Compound & Symmetry & System & Method & Remark & Calculated band gap [eV] & observed \\
\hline
PbSi$_3$C$_4$ & #156 & +1.5% uniaxial strain along [11-20], other dimensions held & GW (G0W0@PBEsol) & - & 0.86 & - \\
SnS2 & - & sheet, +3% biaxial strain in its plane & HSE06@PBE & - & 2.47 & - \\
T2-MgAl$_2$C$_2$ & - & - & HSE06 hybrid DFT & - & 2.52 & - \\
cobalt copper silicide CoCuSi$_2$ & #26 & - & r2SCAN meta-GGA & - & 0.00 & - \\
wurtzite magnesium oxide & - & +2.25% biaxial strain in the (0001) plane & GGA-PBEsol & doubtful: it relaxed to a cell whose proportions differ from the given one's by over 8% & 3.48 & unstrained MgO (Fm-3m): band gap = 7.83 eV \\
ZnN4H8Br2 & C2/m & -1% biaxial strain in the (001) plane & HSE06@PBE & - & 5.76 & - \\
GeSe$_2$ (germanium diselenide) & #164 & - & GGA-PBEsol & - & 0.00 & GeSe2 (amorphous): optical gap = 2.2 eV (optical absorption) \\
thortveitite-type indium disilicate & - & - & HSE06@PBE & - & 4.44 & - \\
Sc$_2$Ge$_2$Se$_2$S$_3$ & #156 & - & DFT-LDA & - & 0.72 & - \\
ordered Sn$_{0.25}$Si$_{0.75}$O$_2$ & #65 & +2.4% uniaxial strain along [100] & GW (G0W0@PBE) & - & 5.58 & - \\
GeSb$_2$S$_4$ & - & sheet & DFT-LDA & doubtful: the gap is so narrow that the bands may be crossed or inverted & 0.11 & - \\
ordered W$_{0.875}$Mo$_{0.125}$ & #12 & +2.4% biaxial strain in the (001) plane & GGA-PBEsol & - & 0.00 & - \\
ordered Sn$_{0.5}$Si$_{1.5}$GeC & #25 & +0.8% biaxial strain in the (001) plane & rSCAN & - & 0.00 & - \\
ordered Sn$_{0.5}$Si$_{0.5}$O$_2$ & #5 & +3% biaxial strain in the (100) plane & GGA-PBEsol & - & 2.23 & - \\
ordered AlP$_{0.75}$As$_{0.25}$ & #8 & -1.2% uniaxial strain along [010] & GLLB-SC & - & 2.41 & - \\
Sr2HfSnO6 & P4/mmm & - & r2SCAN+rVV10 & - & 3.51 & - \\
Sb$_2$Se$_3$ (antimony selenide) & - & sheet, -2% biaxial strain in its plane & HSE06 hybrid DFT & - & 1.30 & - \\
WZ indium arsenide & - & - & HSE06 hybrid DFT & - & 0.23 & InAs (wurtzite, P63mc): band gap = 0.44 eV (nanostructure, 300 K, polarized photocurrent spectroscopy) \\
yttrium niobium oxide Y$_3$NbO$_7$ & #65 & at 10 GPa & HSE06@PBE & - & 4.73 & - \\
HfTa5C6 & C2/m & - & rev-vdW-DF2 & - & 0.00 & - \\
SnPBr & P3m1 & on the lattice of SnAsBr & HSE06 hybrid DFT & - & 1.30 & - \\
AlBN$_2$ & #51 & - & HSE06@PBE & - & 3.50 & - \\
La$_2$SSe$_2$ & #187 & -0.5% biaxial strain in the (10-10) plane & GW (G0W0@PBE) & - & 1.99 & - \\
ordered Sn$_{0.2}$Ge$_{0.1}$Si$_{0.7}$ & #8 & - & GGA-PBE & - & 0.32 & - \\
tetragonal PbTiO3 & P4mm & - & GW (G0W0@LDA) & - & 3.20 & - \\
rhombohedral bismuth & #166 & - & PBEsol+SOC & - & 0.00 & smallest direct gap = 0.01 eV (0 K, L-point gap of a semimetal, indirect band overlap) \\
CaZrRh2In10 & Pmmm & -3.6% uniaxial strain along [001] & GGA-PBE & - & 0.00 & - \\
rock-salt SrS & Fm-3m & - & HSE03 & - & 3.18 & band gap = 4.1 eV \\
ordered Al$_{0.5}$Ga$_{1.5}$O$_3$ & #8 & - & PBE0@PBE & - & 5.22 & Al0.5Ga1.5O3 (alloy, monoclinic beta, C2/m): band gap = 5.15 eV (film, XPS energy loss onset) \\
calcium magnesium antimonide CaMg$_2$Sb$_2$ & #164 & -1.2% uniaxial strain along [1-100] & GW (G0W0@PBE) & - & 1.51 & - \\
GeSi5N8 & R-3m & - & GFN1-xTB (tight binding) & - & 2.12 & - \\
ordered Hg$_{0.25}$Zn$_{0.75}$S & #156 & -0.75% biaxial strain in the (0001) plane & HSE06@PBE & - & 1.74 & - \\